LDA predicts that SrAlNbO5 in C2/c has a calculated band gap Eg of 3.29 eV.
PBEsol gives a (1 0 0)-oriented surface of MgPd4Pt4 in I4/mmm, #139 (d_slab = 8.3 Å) a calculated band gap Eg of 0.00 eV.
TASK gives the (11-20) surface of SrHSBr in P63mc (11.7 Å film) (remark: doubtful) a calculated band gap Eg of 5.99 eV.
HSE06 gives IrNiY2 in Amm2, #38 a calculated band gap Eg of 0.00 eV.
PBE0-1/3 gives MgIn2SeSTe2 in P1 a calculated band gap Eg of 3.18 eV.
mTASK predicts that AgAsGa2Se2 in F222, #22 has a calculated band gap Eg of 0.96 eV.
PBEsol gives the (100) surface of CaPd2InGa in P4/nmm (6.5 Å film) a calculated band gap Eg of 0.00 eV.
HSE06 predicts that CCoZr in P-62m, #189 has a calculated band gap Eg of 0.00 eV.
HSE06 predicts that CaIn4Ti2 in I4/mmm, #139 has a calculated band gap Eg of 0.00 eV.
HISS gives a (0 1 0)-oriented surface of CoNi2Te2 in Ibam, #72 (d_slab = 5.2 Å) a calculated band gap Eg of 0.00 eV.
r²SCAN+rVV10 gives a (1 1 0)-oriented surface of CrMo4 in I4/m, #87 (d_slab = 14.6 Å) a calculated band gap Eg of 0.00 eV.
HSE06 predicts that Al2Si2TeSe in P2/m has a calculated band gap Eg of 1.74 eV.
HSEsol gives a (10-10)-oriented surface of AlMgY in P6_3/mmc, #194 (d_slab = 4.4 Å) a calculated band gap Eg of 0.00 eV.
PBEsol gives a (001) film of CuSn2 (about 12 Å thick, with In for the outermost Sn) a calculated band gap Eg of 0.00 eV.
HSE06+D3(BJ) predicts that Cl6Cu2Mo in R-3, #148 (remark: doubtful) has a calculated band gap Eg of 0.59 eV.
HSE06 gives a (0 1 0)-oriented surface of BrHOSr in C2/m, #12 (d_slab = 4.2 Å) a calculated band gap Eg of 5.61 eV.
HSE06 predicts that a (1 1 0)-oriented surface of CoRu4Ta2Ti3 in P4mm, #99 (d_slab = 8.6 Å) has a calculated band gap Eg of 0.00 eV.
HISS predicts that a (1 1 0)-oriented surface of Co2CuPt2 in Imm2, #44 (d_slab = 8.5 Å) has a calculated band gap Eg of 0.00 eV.
HSE06 predicts that a (110) film of IrMgSc2 (around 9 Å in thickness, indices relative to the ordered structure's axes, outermost Ir exchanged for Co) has a calculated band gap Eg of 0.00 eV.
AM05 predicts that Pt8Cu in I4/mmm has a calculated band gap Eg of 0.00 eV.
r2SCAN gives AgClHgS in Pmma, #51 a calculated band gap Eg of 1.68 eV.
vdW-DF2 predicts that a (11-20)-oriented surface of Ga4NP3 in P3m1, #156 (d_slab = 9.2 Å) has a calculated band gap Eg of 0.95 eV.
HSE06 predicts that a (0 1 0)-oriented surface of HfO4Sn in P2/c, #13 (d_slab = 11.5 Å) has a calculated band gap Eg of 4.50 eV.
HSE06 gives CrV7 in I4/mmm, #139 a calculated band gap Eg of 0.00 eV.
HSE12 predicts that a (1 0 0)-oriented surface of ClNaO2 in C2/c, #15 (d_slab = 14.5 Å) has a calculated band gap Eg of 5.11 eV.
HSE12s gives Sr6GeN2 in C2/m a calculated band gap Eg of 0.00 eV.
PBEsol gives the (101) surface of V5Se4 in I4/m (12.3 Å film) a calculated band gap Eg of 0.00 eV.
r2SCAN predicts that AgGaSSe in Pc, #7 has a calculated band gap Eg of 1.35 eV. In experiments on AgGaSSe (alloy, I-42d), the band gap is 2.33 eV (nanostructure, UV-vis absorption edge extrapolation).
HSE12s gives a (001) film of AuCsTe (film thickness ~14 Å) a calculated band gap Eg of 1.85 eV.
HSE06 predicts that a (0 1 0)-oriented surface of Bi2Hf2PdRu in I-42d, #122 (d_slab = 9.0 Å) has a calculated band gap Eg of 0.16 eV.
HSE06 predicts that a (0 0 1)-oriented surface of KO3Tc in P2_1/m, #11 (d_slab = 13.0 Å) has a calculated band gap Eg of 2.59 eV.
HSE06 gives a (11-20)-oriented surface of GdNaSe2 in R-3m, #166 (d_slab = 8.3 Å) a calculated band gap Eg of 2.66 eV.